DFT results

| Compound | Symmetry | System | Functional | Remark | Result | observed |
|---|---|---|---|---|---|---|
| rutile HfO2 | P4_2/mnm | - | r2SCAN meta-GGA | doubtful: it includes the strain energy of another functional's geometry | formation energy -3.89 eV per atom | HfO2 (phase not stated): formation enthalpy -271.1 kcal/mol (298 K) |
| (110) B2 CoGa surface | - | 8.1 Å thin film | GGA-PBEsol | - | density of states within about 0.2 eV of the Fermi energy 0.822 states/eV per atom | - |
| Co2Pd | I4/mmm | substitutional Ni impurity at the Pd site, Ni doping level: 20% | DFT-LDA | - | density of states within about 0.4 eV of the Fermi energy 1.152 states/eV per atom; near-E_F spin polarization -56.49 %; net μ_spin per cell 18.61 μ_B; highest spin magnetic moment among all atomic sites 1.730 μ_B | - |
| CsAg3S2 | C2/m | (100) surface, 21.9 Å film | r2SCAN meta-GGA | - | electron affinity 3.39 eV | - |
| (11-20) CsBiF6 surface | R-3 | 4.1 Å thin film | GGA-PBE | - | electron affinity 6.19 eV | - |
| (101) C16 Al2Cu surface | - | 5.6 Å thin film | PBE+D4 | - | work function φ 4.61 eV | - |
| (010) M'-YTaO4 surface | - | 16.6 Å thin film | GGA-PBE | - | electron affinity 3.48 eV | - |
| ordered K0.5Na0.5CuMoN2 | P-42m | - | GGA-PBE | - | calculated electronic band gap 0.00 eV | - |
| (10-10) FeSe surface | P6_3mc | 13.5 Å thin film | GGA-PBE | not the ground state | work function φ 5.00 eV | FeSe (P4/nmm): work function 5.05 eV (on the (001) face, by laser photoemission, on a cleaved crystal) |
| Ta2Nb4AsP5 | Imm2 | substitutional Zr impurity at the Nb site (site 4 of 4), Zr doping level: 12.5% | r2SCAN meta-GGA | - | unit-cell edge length a 3.367 Å; length of lattice vector b 3.361 Å; cell length c 34.73 Å; mean distance between the dopant and its 6 nearest neighbours 2.594 Å; volume change per atom 1.353 % | - |
| (010) Cs2ZrPAs surface | Immm | 10.7 Å thin film | r²SCAN+SOC | - | work function φ 2.81 eV | - |
| ordered WS1.5Se0.5 | Cm | ultrathin sheet, 3-layer | PBE+D3(BJ) | doubtful | electron affinity 3.53 eV | - |
| PtSeTe | P3m1 | neutral Pt-on-Se antisite, 27-atom cell | GGA-PBEsol | - | density of states within about 0.4 eV of the Fermi energy 0.312 states/eV per atom | - |
| (11-20) BaMg2P2 surface | P-3m1 | 11.0 Å thin film | PET-OMAD-S (machine-learned potential) | - | surface energy σ 0.79 J/m^2 | - |
| (11-20) ordered Ge0.75Si0.25 surface | R3m | 9.9 Å layer with hydrogen surface passivation | PET-OMat-S (machine-learned potential) | - | γ (relative to bulk and molecular H2) 0.203 J/m^2 | - |
| 1T-PtSe2 | P-3m1 | neutral H interstitial, 27-atom supercell, Pt-rich conditions | optB88-vdW | doubtful: it includes the strain energy of another functional's geometry | ΔE_f 1.18 eV | - |
| low cristobalite (SiO2) | - | (001) face, 5.3 Å thin film | GGA-PBE | - | ⟨d_NN⟩ 1.587 Å; shortest interatomic distance 1.534 Å | - |
| (100) Li2PbGeS4 surface | I-42m | 9.7 Å thin film | PET-OMat-S (machine-learned potential) | - | surface energy σ 0.35 J/m^2 | - |
| Ga3AlIn2N6 | P31m | - | GGA-PBEsol | - | empirical Vickers hardness estimate 12.89 GPa; aggregate compressional wave velocity V_P 6.810 km s⁻¹; transverse sound velocity v_t of the polycrystalline aggregate 3.741 km s⁻¹; elastic Debye temperature θ_D 535.4 K | - |
| CoRhCu2Al8 | P422 | - | r2SCAN meta-GGA | - | density of states within about 0.4 eV of the Fermi energy 0.410 states/eV per atom | - |
| (001) BaNi2As2 surface | C2/m | 11.9 Å thin film | GGA-PBEsol | doubtful: it includes the strain energy of another functional's geometry | surface energy σ 0.77 J/m^2 | - |
| InAlPAs | R3m | neutral As-on-In antisite, 28-atom cell, from the pure elements | rSCAN | doubtful: it includes the strain energy of another functional's geometry | ΔE_f 2.16 eV | - |
| zinc-blende SiGe | F-43m | Sb substituting for Ge, 1 in 16 | GGA-PBE | - | energy of substitution 1.13 eV | - |
| Ga3AlAs3Sb | Cm | - | GGA-PBE | - | unit-cell edge length a 7.172 Å; length of lattice vector b 4.151 Å; cell length c 13.79 Å; mass density 4.788 g/cm3; ⟨d_NN⟩ 2.509 Å; average nearest-neighbor distance around As (CN = 4) 2.514 Å | - |
| (11-20) HfZrCN surface | R3m | 4.9 Å thin film | GGA-PBEsol | - | density of states within about 0.2 eV of the Fermi energy 0.432 states/eV per atom | - |
| TiSiC2 | P3m1 | neutral Ti vacancy (site 3 of 3), 36-atom cell | r2SCAN meta-GGA | doubtful: the moment doesn't fit the electron count, so bands are partly filled on this k-mesh | net μ_spin per cell 1.842 μ_B; highest spin magnetic moment among all atomic sites 0.336 μ_B | - |
| O1-NiO2 | P-3m1 | sheet, 1 layer | r2SCAN meta-GGA | - | E_vac − E_VBM 8.84 eV | - |
| NiZnAl4 | I422 | - | r2SCAN meta-GGA | - | density of states within about 0.2 eV of the Fermi energy 0.329 states/eV per atom | - |
| ordered Sn0.5Ge0.5S | - | ultrathin sheet | GGA-PBEsol | - | electron affinity 3.94 eV | - |
| NiAs-type CrSb | P63/mmc | (11-20) surface, 4.0 Å film | GGA-PBE | - | ⟨d_NN⟩ 2.705 Å; height difference between the highest and lowest nuclei in the film 2.916 Å; shortest interatomic distance 2.705 Å | - |
| ordered SnGe0.5Si1.5N4 | Pm | - | r²SCAN+rVV10 | - | CBM effective mass 0.34 mₑ | - |
| CaCd2P2 | P-3m1 | (11-20) surface, 8.6 Å film | PBE+D3(BJ) | - | E_vac − E_VBM 4.31 eV | - |